claudetite (As2O3) in P21/c, No. 14; DFT-PBE; length of lattice vector a: 4.670 Å; lattice constant b: 14.366 Å; c-axis lattice parameter: 7.124 Å; lattice angle β: 127.03 ° [measured: a = 4.546, b = 13.001 Å (X-ray diffraction, on the paper's own axes)]